r2SCAN run on Pb5 Se7 Sn1 Zn1 in R3m, No. 160, +2% [0001] uniaxial strain finished: lattice constant a = 4.238 Å, lattice constant c = 75.94 Å, density = 7.479 g/cm³, mean distance to the nearest neighbour = 2.892 Å, shortest distance from Zn to its first shell of neighbours = 2.629 Å, longest distance from Zn to its first shell of neighbours = 3.066 Å
r2SCAN run on Nb1 Ru4 Ta3 in I4/mmm, No. 139, +0.8% [110] uniaxial strain finished: lattice constant a = 4.324 Å, lattice constant c = 13.62 Å, density = 13.56 g/cm³, mean distance to the nearest neighbour = 2.715 Å, shortest distance from Ta to its first shell of neighbours = 2.678 Å, longest distance from Ta to its first shell of neighbours = 3.401 Å
r2SCAN run on In2 N5 Sc2 Y1 in R3m, No. 160 finished: lattice constant a = 3.300 Å, lattice constant c = 39.99 Å, density = 6.318 g/cm³, mean distance to the nearest neighbour = 2.309 Å, shortest distance from In to its first shell of neighbours = 2.326 Å, longest distance from In to its first shell of neighbours = 2.345 Å
PBEsol run on MnPt2Ni4 in C2/m finished: lattice constant a = 8.516 Å, lattice constant b = 2.665 Å, lattice constant c = 7.552 Å, density = 13.20 g/cm³, mean distance to the nearest neighbour = 2.491 Å, β of the conventional cell = 93.72 °
r2SCAN run on InB6N4As3 in Imm2, -1.6% biaxial strain in the (010) plane finished: lattice constant a = 2.996 Å, lattice constant b = 3.073 Å, lattice constant c = 30.54 Å, density = 5.439 g/cm³, mean distance to the nearest neighbour = 1.807 Å, shortest distance from In to its first shell of neighbours = 2.115 Å
PBEsol run on Al3 Ge2 Si1 Sr3 Zn6 in C2, No. 5 finished: lattice constant a = 5.932 Å, lattice constant b = 11.04 Å, lattice constant c = 9.357 Å, density = 5.173 g/cm³, mean distance to the nearest neighbour = 2.662 Å, β of the conventional cell = 107.6 °
r2SCAN run on Au5 Mg3 Pd1 Zn3 in Imm2, No. 44, +1% [100] uniaxial strain finished: lattice constant a = 4.515 Å, lattice constant b = 13.47 Å, lattice constant c = 6.380 Å, density = 11.64 g/cm³, mean distance to the nearest neighbour = 2.720 Å, shortest distance from Pd to its first shell of neighbours = 2.700 Å
HSE06 run on Hg1 Mg3 Se3 Te1 in R3m, No. 160 finished: lattice constant a = 8.669 Å, lattice constant c = 10.58 Å, density = 4.617 g/cm³, mean distance to the nearest neighbour = 2.624 Å
r2SCAN run on VIrRhCo in Pmmm, at 2 GPa finished: lattice constant a = 3.596 Å, lattice constant b = 3.728 Å, lattice constant c = 3.752 Å, density = 13.37 g/cm³, mean distance to the nearest neighbour = 2.590 Å, shortest distance from Co to its first shell of neighbours = 2.590 Å
r2SCAN run on Co3 Mo1 Si4 in R3, No. 146 finished: lattice constant a = 6.376 Å, lattice constant c = 8.015 Å, density = 6.798 g/cm³, mean distance to the nearest neighbour = 2.309 Å, shortest distance from Co to its first shell of neighbours = 2.293 Å, longest distance from Co to its first shell of neighbours = 2.861 Å
HSE06 run on Be3Zn3S4Te2 in P3m1 finished: lattice constant a = 3.821 Å, lattice constant c = 18.75 Å, density = 4.249 g/cm³, mean distance to the nearest neighbour = 2.253 Å, shortest distance from Zn to its first shell of neighbours = 2.340 Å, longest distance from Zn to its first shell of neighbours = 2.638 Å
HSE06+D3 run on C6H10Cl4N4Pt in P-1, No. 2 finished: lattice constant a = 7.067 Å, lattice constant b = 7.200 Å, lattice constant c = 7.295 Å, density = 2.466 g/cm³, mean distance to the nearest neighbour = 1.275 Å, shortest distance from Pt to its first shell of neighbours = 2.300 Å; vs measured: a = 7.022 Å (293 K, powder X-ray diffraction, on the paper's own axes)